Simulation summary

With GW (G₀W₀@PBE), we obtain for MgAgHBr₂ in Pmmm, orthorhombic a calculated electronic band gap of 3.59 eV.
Calculations on Ge₄SSe₃ in Pm, monoclinic with HSE06@PBE yield a calculated electronic band gap of 1.32 eV. In experiments on GeS0.25Se0.75 (alloy, Pnma), the band gap is 1.27 eV (nanostructure, diffuse reflectance).
With AM05, we obtain for B2 CdSc in Pm-3m, cubic a calculated electronic band gap of 0.00 eV.
Calculations on CuIn4AuSn4 in C2 (+1.5% biaxial strain in the (001) plane) with PBE+D3 yield a calculated electronic band gap of 0.00 eV.
Calculations on SnO2 in P-3m1 with GLLB-SC yield a calculated electronic band gap of 4.07 eV. When SnO2 (P42/mnm) is measured, the band gap is 3.5 eV (n-type electrode).
With GGA-PBE, we obtain for SnMgSb₂ in Ima2, orthorhombic a calculated electronic band gap of 0.00 eV.
Calculations on manganese(II) selenide (MnSe) in R-3m, rhombohedral with LDA yield a calculated electronic band gap of 0.35 eV. Experimentally, MnSe (NaCl type, Fm-3m) has a band gap of 2.5 eV.
Calculations on Mg₃CdO₄ in P-4m2, tetragonal with GW (G₀W₀@PBEsol) yield a calculated electronic band gap of 3.23 eV.
Calculations on silver bismuth disulfide (AgBiS₂) in I4₁/amd, tetragonal with RPBE (remark: doubtful: the gap is so narrow that the bands may be crossed or inverted) yield a calculated electronic band gap of 0.13 eV. In the lab, AgBiS2 (alloy, Fm-3m) shows a band gap of 0.98 eV (295 K, UV-Vis-NIR absorption).
With optB88-vdW, we obtain for HfSiC2 in P3m1 a calculated electronic band gap of 0.72 eV.
With rVV10, we obtain for Li₄Fe₄As₃Bi in P4mm, tetragonal (without spin polarization) a calculated electronic band gap of 0.00 eV.
With PBE0, we obtain for Ti₂PbBaO₆ in I4mm, tetragonal a calculated electronic band gap of 4.46 eV.
With PBE0, we obtain for NbCrPbSrO₆ in F-43m, cubic a calculated electronic band gap of 3.97 eV.
With GW (G₀W₀@PBE), we obtain for AlGaN2 in P3m1 (-1.5% uniaxial strain along [1-100]) a calculated electronic band gap of 4.03 eV.
With GW (G₀W₀@PBE), we obtain for 2H-WS2 in P63/mmc a calculated electronic band gap of 1.51 eV. Experimentally, WS2 (P63/mmc) has a band gap of 1.4 eV (layered van der Waals crystal, 300 K, ionic liquid-gated ambipolar transistor transfer curves).
With GGA-PBE, we obtain for MoHfNa₂O₆ in R3, rhombohedral a calculated electronic band gap of 1.90 eV.